Calculated properties

compound, symmetry, case, method, result, lab value
Cs2AgBiBr6, Fm-3m, -, B3LYP, elastic stiffness coefficient c33 26.1 GPa; elastic stiffness coefficient c44 6.3 GPa; elastic stiffness coefficient c66 6.3 GPa, "C44 10.1 GPa (single crystal, 293 K, Brillouin light scattering)"
Ba3Ta2Se9, P21/c, -, r2SCAN0, volume per atom 29.1 Å³ per atom, "volume 28.37 Å³/atom (273 K, diffraction)"
ThSi2-type BaGe2, -, -, r2SCAN+rVV10, cohesive energy E_coh 4.06 eV per atom, -
CdSc2S4, Fd-3m, geometry: r2SCAN, "G₀W₀@r2SCAN, plus r2SCAN's shift by spin-orbit coupling", theoretical band gap Eg 2.44 eV, "optical gap 2.3 eV (spinel, optical absorption)"